Computed values

## Y8CN3 [#166]
r2SCAN+rVV10 results
mean atomic volume: 21.4 Å³ per atom

## FeGa15Si16O48 [#157]
r2SCAN results
mean atomic volume: 11.4 Å³ per atom

## CaPt2Zn2 [#139]
r2SCAN+rVV10 results
mean atomic volume: 18.1 Å³ per atom

## In3AsP2 [#9]
r2SCAN+rVV10 results
mean atomic volume: 26.3 Å³ per atom

## Sr2Pt4In3 [#64]
PBEsol results
mean atomic volume: 21.1 Å³ per atom

## Ru3Rh2 [P21/m]
r2SCAN results
mean atomic volume: 13.6 Å³ per atom

## Ag2InGaO4 [#164]
r2SCAN results
mean atomic volume: 13.3 Å³ per atom

## Y4ZnTe3 [#166]
r2SCAN+rVV10 results
mean atomic volume: 28.0 Å³ per atom

## HfVO4 [#12]
HSE06 results
mean atomic volume: 12.9 Å³ per atom

## CdC6O4N2H2 [#14]
r2SCAN+rVV10 results
mean atomic volume: 10.8 Å³ per atom
expt.: volume = 11.26 Å³/atom (292 K, diffraction)

## Tb3PSe2 [#71]
r2SCAN results
mean atomic volume: 23.7 Å³ per atom

## Hf20VAg3Sn12 [#162]
PBEsol results
mean atomic volume: 20.4 Å³ per atom

## Ag2BeSiSe4 [#82]
r2SCAN results
mean atomic volume: 22.3 Å³ per atom

## CrTi7F24 [#2]
r2SCAN+U results
mean atomic volume: 13.4 Å³ per atom

## Li4NpO5 [#87]
HSE06 results
mean atomic volume: 9.7 Å³ per atom

## Ba2Rh3 [#64]
r2SCAN results
mean atomic volume: 24.4 Å³ per atom

## Ta4Nb2Fe7 [R-3m]
r2SCAN results
mean atomic volume: 14.4 Å³ per atom

## double perovskite Sr2ScSbO6 [#14]
r2SCAN results
mean atomic volume: 13.0 Å³ per atom

## strontium digermanide [#164]
r2SCAN+rVV10 results
mean atomic volume: 25.0 Å³ per atom
expt.: volume = 25.11 Å³/atom (diffraction)

## Mg7ReO6(O2)5 [#1]
PBE0 results
mean atomic volume: 9.8 Å³ per atom

## V2SiO5 [I41/amd]
r2SCANh results
mean atomic volume: 11.1 Å³ per atom

## Mn3C2 [R-3c]
r2SCAN results
mean atomic volume: 9.5 Å³ per atom

## rock salt europium(II) telluride
r2SCAN+rVV10 results
mean atomic volume: 34.4 Å³ per atom
expt.: volume = 35.68 Å³/atom (diffraction)

## Pr2PdZn16 [R3m]
r2SCAN results
mean atomic volume: 16.0 Å³ per atom